First-principles data

According to PBEsol, trigonal RbHgAlF$_6$ in P312 has a G$_{VRH}$ of 11.19 GPa, a VRH-averaged elastic modulus E of 30.05 GPa, an elastic constant C$_{11}$ of 69.88 GPa, an elastic constant C$_{12}$ of 49.25 GPa and an elastic constant C$_{13}$ of 17.77 GPa. According to LDA, tetragonal Ag$_2$GaBS$_4$ in I-4 (remark: without LO-TO splitting) has a highest-frequency Γ mode without LO–TO splitting of 625 cm-1. According to HSE06, orthorhombic HgMgSe$_2$ in Pmc2$_1$ has a calculated min. direct gap of 1.571 eV. At the MACE-MPA-0 (machine-learned potential) level, tetragonal ZrCoAl$_5$ in P4/mmm shows a lowest Γ-point phonon frequency excluding acoustic modes (imaginary reported as negative) of 164.4 cm-1. At the PET-MAD-S 1.6 (machine-learned potential) level, orthorhombic V$_3$Rh$_5$ in Amm2 shows a V/N of 13.5 Å^3/atom. According to GAM, rhombohedral Cd$_3$Zn$_4$Se$_7$ in R3 has a calculated min. direct gap of 0.805 eV. According to PBEsol, tetragonal CdHg$_4$Se$_5$ in I-4m2 has a calculated bandgap energy of 0.00 eV. At the TM level, LaNiCuSi2 in I-4m2 (on the lattice of ZrNiCuSi2) shows a calculated bandgap energy of 0.00 eV. According to r2SCAN, monoclinic In$_3$AlSb$_3$As in Cm (-1.5% axial strain in the [100] direction) has a lattice parameter a of 8.827 angstrom, a lattice parameter b of 8.984 angstrom, a lattice parameter c of 7.738 angstrom, a crystal density of 5.332 g/cc, an average distance from each atom to its closest neighbor of 2.622 angstrom and a shortest As–neighbor distance in the first coordination shell of 2.477 angstrom. According to PBEsol, BaWSe4 in I41/amd (+2% biaxial strain in the (001) plane) (remark: doubtful) has a mean high-frequency relative permittivity of 5.644 and a mean long-wavelength refractive index of 2.376. According to RPA@r2SCAN, trigonal K$_3$H$_2$F in P-3m1 has an enthalpy of formation of -1.17 eV atom⁻¹. According to DD-r2SCANH, NaInSe2 in I-42d has a calculated min. direct gap of 3.079 eV. As measured, BiAsO4 (I41/a) has a volume of 12.58 Å³/atom (diffraction). At the PET-MAD-S 1.6 (machine-learned potential) level, tetrarooseveltite (bismuth orthoarsenate) shows a V/N of 12.6 Å^3/atom. According to SG4, TiIrCoGe in I-4m2 (+2% uniaxial strain along [001], other dimensions held) (remark: without LO-TO splitting) has a highest-frequency Γ mode without LO–TO splitting of 293 cm-1. According to LDA, monoclinic TiNb$_3$S$_8$ in C2/m has a V/N of 17.6 Å^3/atom. At the PBEsol level, ZrTa5Pt2 in P-4m2 shows a V/N of 17.3 Å^3/atom. According to r2SCAN, tetragonal YPd$_5$Ge in P4/mmm has a N(E) within ~0.2 eV of E$_F$ of 0.149 states/eV per atom. According to LMBJ, tetragonal aluminium monoxycarbide (Al$_2$CO) in P-4m2 (+4.5% (001) biaxial strain) has a calculated bandgap energy of 2.76 eV. According to LDA, tetragonal CuScSe$_2$ in I-42d has an electron effective mass m* of 0.95 m_0. At the HSE06 level, triclinic Cd$_4$Zn$_2$Se$_2$Te$_3$S in P1 (+2% (100) biaxial strain) shows a V/N of 29.9 Å^3/atom. According to PET-MAD-S 1.6 (machine-learned potential), tetragonal MgPb$_2$Zn$_2$Se$_5$ in I-4m2 has an enthalpy of formation of -0.76 eV atom⁻¹. At the PET-MAD-S 1.6+D3(BJ) (machine-learned potential) level, trigonal ZrSnSSe$_3$ in P3m1 (under 1 GPa pressure) shows a lowest Γ-point phonon frequency excluding acoustic modes (imaginary reported as negative) of 28.00 cm-1. According to SOGGA, trigonal CoCuSn$_2$ in P-3m1 has a N(E) within ~0.4 eV of E$_F$ of 0.638 states/eV per atom. At the PBEsol+SOC level, As₂BiCsZn₄ in #123 (+2% [001] uniaxial strain) shows a N(E) within ~0.2 eV of E$_F$ of 0.136 states/eV per atom.